First-principles data

formula  space group  case  theory  result  observed
tetragonal Li2BC2  I4/mmm  on the lattice of Ga2BC2  DFT (PBE)  electronic density of states near the Fermi level (within about 0.2 eV) 0.495 states/eV per atom  -
hexagonal CaY6Ag  P-6m2  -  DFT (PBE)  electronic density of states near the Fermi level (within about 0.2 eV) 1.930 states/eV per atom  -
orthorhombic TaNb2C3  Amm2  on the lattice of TaNb2N3  DFT (r2SCAN)  electronic density of states near the Fermi level (within about 0.2 eV) 0.685 states/eV per atom  -
TiNb3Ru4  Cmmm  -  DFT (PBEsol)  electronic density of states near the Fermi level (within about 0.2 eV) 1.040 states/eV per atom  -
tetragonal HfTiN2  P4/mmm  at 5 GPa  r2SCAN+rVV10  electronic density of states near the Fermi level (within about 0.2 eV) 0.377 states/eV per atom; average v_F 7.940 10⁵ m/s  -
rock-salt zirconium(III) nitride  Fm-3m  -  DFT-LDA  electronic density of states near the Fermi level (within about 0.2 eV) 0.318 states/eV per atom; average v_F 10.63 10⁵ m/s; G_Hill 167.5 GPa; Hill-averaged Young's modulus 420.5 GPa; elastic stiffness coefficient c11 626.1 GPa; elastic stiffness coefficient c12 115.9 GPa  shear modulus 153 GPa (rock salt, average shear modulus), Young's modulus 510 GPa (fcc), C11 471 GPa (295 K, neutron scattering), C12 88 GPa (295 K, neutron scattering)
tetragonal Bi4As  I4/mmm  -  DFT (PBE)  electronic density of states near the Fermi level (within about 0.2 eV) 0.660 states/eV per atom  -
PdNiGeSi  Pm  +3% biaxial strain in the (001) plane  DFT (PBE)  electronic density of states near the Fermi level (within about 0.2 eV) 0.258 states/eV per atom; strain-induced change in total energy 14.85 meV atom⁻¹; average in-plane stress (tensile positive) 5.152 GPa  -